Computed values

ordered In0.5Ga0.25Al0.25As0.25P0.75 (space group Cm)
functional: GGA-PBEsol
volume: 23 Å³ per atom

Mn5Si3-type Ta5Si3, Mo_Ta (8-fold site), on 1 of 20 sublattice sites
functional: GGA-PBE
density of states within about 0.4 eV of the Fermi level: 0.607 states/eV per atom

GeSb2SeTe3 (space group R3m), nanosheet, 1 layer thick
functional: LDA
calculated band gap: 0.2 eV

Cs2Te (space group Pnma)
functional: GGA-PBEsol
energy of formation: -1.0 eV per atom
measured: formation enthalpy -363 kJ/mol (at 298.15 K, by solution calorimetry)

delafossite LaCuO2(11-20) (space group R-3m), slab thickness = 3.8 Å
functional: GGA-PBEsol
ionization potential: 4.1 eV

BiSb3Se3Te3 (space group Pm)
functional: PBE+D3(BJ)
lattice constant a: 7.232 Å
lattice constant b: 4.173 Å
lattice constant c: 9.986 Å
density: 6.772 g/cm³
mean distance to the nearest neighbour: 2.921 Å
β of the conventional cell: 103.8 °

Al5InN6 (space group P2/m), V_Al^{0} (site 2 of 3), 24-atom supercell
functional: LDA
remark: doubtful
net spin moment of the cell: 0.110 μB
largest spin moment on one atom: 0.024 μB

SeO3 (space group Pnma)
functional: GGA-PBE
volume: 10 Å³ per atom
measured: SeO3 (P-421c): volume 15.32 Å³/atom (diffraction)

Sc4In3N7 (space group C2/m), Sc_In^{0} (site 2 of 2), 28-atom supercell
functional: LDA
calculated widest gap near the Fermi level: 1.099 eV
calculated gap between filled and empty levels: 1.099 eV

ordered GeS0.2Te0.8(010) (space group Cm), slab thickness = 4.1 Å
functional: LDA
ionization potential: 4.7 eV

Ti3CN2 (space group I4/mmm)
functional: PET-OMAD-S (machine-learned potential)
energy of formation: -1.7 eV per atom

CoRuAl2(110) (space group P4/mmm), slab thickness = 10.3 Å
functional: PW91
density of states within about 0.2 eV of the Fermi level: 0.791 states/eV per atom

Ti2CN (space group Pmmn), neutral Ti vacancy (next to 2 C and 4 N), 32-atom cell
functional: GGA-PBEsol
mean outward shift of the defect site's first shell of neighbours: 0.071 Å
largest shift of a host atom: 0.085 Å

zinc-blende CdS (space group F-43m)
functional: r²SCAN
volume: 26 Å³ per atom
measured: volume 24.81 Å³/atom (diffraction)

ordered In0.25Ga0.75Sb (space group Amm2), V_Sb^{0} (next to 4 Ga), supercell size: 32 atoms, reference: pure elements
functional: RPBE
remark: doubtful: it includes the strain energy of another functional's geometry
defect formation energy: 2.6 eV

ordered W0.25Mo0.75S1.5Se0.5 (space group Cm), V_S^{0} (site 3 of 6), supercell size: 24 atoms, reference: pure elements
functional: r²SCAN
remark: doubtful: it includes the strain energy of another functional's geometry
defect formation energy: 3.0 eV

1T-TiSe2 (space group P-3m1), Sn substituting for Ti, 1 in 9
functional: rev-vdW-DF2
density of states within about 0.4 eV of the Fermi level: 0.401 states/eV per atom

PtAs2, (001)-oriented film, approximately 11 Å thick, with P on the outermost As sites
functional: GGA-PBEsol
density of states within about 0.2 eV of the Fermi level: 0.447 states/eV per atom

RhGe, (001) film, about 10 Å thick
functional: PBEsol+SOC
density of states within about 0.2 eV of the Fermi level: 0.559 states/eV per atom

In5B2AlP8 (space group Pm)
functional: GFN1-xTB (tight binding)
volume: 22 Å³ per atom

HfSe2 (space group P6_3/mmc), nanosheet, 1 layer thick
functional: PBE+D3(BJ)
mean distance to the nearest neighbour: 2.694 Å
height between the outermost atoms: 3.370 Å
lattice constant a: 3.641 Å

HfZrTi2Si8 (space group Cm), Ta substituting for Ti, 1 in 4
functional: GGA-PBEsol
substitution energy: 0.8 eV

BiSbTe3 (space group P2/m)
functional: r2SCAN+rVV10
remark: doubtful: it includes the strain energy of another functional's geometry
energy of formation: -0.2 eV per atom

Y2TaNbO7N (space group P1), middle dopant pair
functional: PBE0
calculated gap between filled and empty levels: 2.620 eV
net spin moment of the cell: 2 μB
largest spin moment on one atom: 1.297 μB